Calculated properties

crystal  symmetry  case  theory  remark  result  experiment
indium vanadate  No. 88  -  DFT (PBEsol)  -  volume 10.9 Å³/atom  InVO4 (Cmcm): volume 13.53 Å³/atom (diffraction)
A15 Zr3Au  -  -  LDA (VWN)  -  density of states within about 0.2 eV of the Fermi level 1.056 states/eV per atom  -
Cd4MnS5  No. 160  biaxially strained by -3% in the (0001) plane  WC  -  magnetic moment 0.50 μB/atom  -
α-germanium telluride  -  at p = 3 GPa  DFT (LDA)  without LO-TO splitting  highest zone-center phonon 119 cm-1  GeTe (rhombohedral, R3m) at ambient pressure: highest zone-centre phonon 122 cm⁻¹ (A1 mode, Raman)
willemite-II silicon nitride  -  -  PET-MAD-S 1.6 (machine-learned potential)  -  volume 9.6 Å³/atom  Si3N4 (P63/m): volume 10.39 Å³/atom (150 K, diffraction)
6H-SiC  P63mc  started as P63mc  SevenNet-l3i5+D3(BJ) (machine-learned potential)  -  elastic constant C44 106.6 GPa; energy relative to the wurtzite structure -1.76 meV/atom; Poisson's ratio (Hill average) 0.259; Vickers hardness (empirical estimate) 18.87 GPa; longitudinal speed of sound in a polycrystal 10.88 km/s; transverse speed of sound in a polycrystal 6.208 km/s  C44 163 GPa (6-layer polytype, single crystal, 300 K), Poisson's ratio 0.17 (6H), Knoop hardness 2480 kgf/mm² (6H), longitudinal speed of sound 13260 m/s (6H, 300 K); SiC (phase not stated): transverse speed of sound 7.2 km/s (ceramic, armour-grade tile, density 3.155 g/cm3, ultrasonic)
ScTiCu2  Pmm2  -  DFT (PBEsol)  -  density 6.047 g/cm³; mean distance to the nearest neighbour 2.617 Å; lattice constant a 2.995 Å; lattice constant b 4.317 Å; lattice constant c 4.671 Å; mean distance from the Ti site to its 7 nearest neighbours 2.682 Å  -
ZrTaNb4N6  No. 156  biaxially strained by +1.5% in the (0001) plane  PET-MAD-S 1.6 (machine-learned potential)  -  volume 11.2 Å³/atom  -
niobium pentoxide  No. 65  -  DFT (PBE)  -  longest distance from Nb to its first shell of neighbours 2.250 Å  -
PTaC2  No. 186  -  DFT (LDA)  -  density of states within about 0.2 eV of the Fermi level 0.701 states/eV per atom  -
Ti3HfCN3  No. 160  -  PET-MAD-S 1.6 (machine-learned potential)  -  volume 10.3 Å³/atom  -
GeSb2Se2Te2  -  two-dimensional crystal  hybrid DFT (HSE06)  doubtful: the step to a band edge, which was taken from another method's bands, may not hold here  calculated smallest direct gap 0.533 eV  -